First-principles data

- LiInO2 (P-6m2): GW (G0W0 from PBE) theoretical E_g 1.5 eV; vs experiment: LiInO2 (tetragonal, I41/amd): band gap 4.0 eV (powder, UV-vis diffuse reflectance)
- HgBi₂TiO₆ (#99), at 4 GPa: PET-OMat-S+D3(BJ) (machine-learned potential) volume 14 Å3/atom
- Sn₅Si₃ (#156): GFN1-xTB (tight binding) incompressibility 56 GPa
- LaBiFe2O6 (R32): PBE (remark: doubtful: it includes the strain energy of another functional's geometry) ΔE_f -1.9 eV per atom
- Ru11Pt (Pmm2), +1.5% uniaxial strain along [100], other dimensions held: GFN1-xTB (tight binding) strain energy E_s 4.179 meV per atom, uniaxial stress (tension positive) 5.232 GPa
- silicon carbide (#187): rSCAN average DOS within approximately ±0.2 eV of the Fermi level 0.272 states/eV per atom, average Fermi velocity 11.17 10⁵ m/s
- tantalum diarsenide (#139): PBEsol ΔE_f -0.3 eV per atom
- ScY₂AlO₆ (#146), on the lattice of ScIn2AlO6: HSE03 theoretical E_g^dir 6.229 eV
- AlB₇P₈ (#44), at 1 GPa: PBE+D3(BJ) average DOS within approximately ±0.4 eV of the Fermi level 0.060 states/eV per atom
- GeSi3O8 (C2), +1.6% biaxial strain in the (001) plane: LAK theoretical E_g 5.6 eV
- hexagonal cesium magnesium chloride, +0.5% biaxial strain in the (0001) plane: PET-MAD-S 1.6+D3(BJ) (machine-learned potential) volume 28 Å3/atom
- tetragonal SRO (#140), +2.4% uniaxial strain along [100]: PBEsol volume 12 Å3/atom; vs experiment: unstrained SrRuO3 (Pnma): volume 12.08 Å³/atom (diffraction)
- TaNbRu₂ (#123), -1.6% biaxial strain in the (001) plane: rev-vdW-DF2 average DOS within approximately ±0.2 eV of the Fermi level 0.824 states/eV per atom, average Fermi velocity 4.249 10⁵ m/s
- zirconium molybdate, nanosheet, +3.2% uniaxial strain in its plane, at right angles to a shortest lattice vector: r2SCAN electron affinity 5.5 eV
- BAlAsBi (#156): PBEsol (remark: without LO-TO splitting) top zone-centre optical mode 706 cm-1
- AgBiPI (Pm), at 1.5 GPa: PBE a-axis lattice constant 4.121 Å, lattice parameter b 4.116 Å, length of lattice vector c 12.92 Å, mass density 7.284 g cm⁻³, mean nearest-neighbour (NN) spacing 2.727 Å